ZrMoN2 (11-20) surface (P-6m2, No. 187), 7.5 Å slab | DFT-PBEsol | calculated band gap E_g 0.00 eV
VS (Pnma), (001) surface, 5.7 Å film | DFT-PBE | calculated band gap E_g 0.00 eV
PdCoO2 delafossite (11-20) surface, 4.3 Å slab | DFT (LDA) | calculated band gap E_g 0.00 eV [measured: bulk PdCoO2 (R-3m): band gap = 0 eV (a metal, no gap)]
ordered GeS0.5Se0.5 (Pmc2_1, No. 26), 2D sheet, 1L | HSE06@PBE | calculated band gap E_g 1.83 eV [measured: bulk GeS0.5Se0.5 (alloy, Pnma): band gap = 1.28 eV (optical absorption)]
Sc2GaAl3N6 (C2/m) | DFT-r2SCAN | calculated band gap E_g 2.18 eV
ordered SnSi1.5Ge0.5N4 (Pm, No. 6) | optB86b-vdW | calculated band gap E_g 2.03 eV
Ga2AlP3 (11-20) surface (P3m1, No. 156), 7.8 Å slab | HSE06@PBE | calculated band gap E_g 2.04 eV
δ-Al3Ni2 (P-3m1) | DFT (LDA) | calculated band gap E_g 0.00 eV
Sr2HfSnO6 (I4/m, No. 87) | HSE06@PBE | calculated band gap E_g 5.97 eV
In3PAsSb (Imm2, No. 44) | vdW-DF-cx | calculated band gap E_g 0.00 eV
CoNiCuAl3 (010) surface (Amm2, No. 38), 4.1 Å slab | DFT-r2SCAN | calculated band gap E_g 0.00 eV
CsCl-type ruthenium aluminide (110) surface, 8.4 Å slab | revPBE | calculated band gap E_g 0.00 eV [measured: bulk RuAl (Pm-3m): band gap = 0 eV (metallic, no gap)]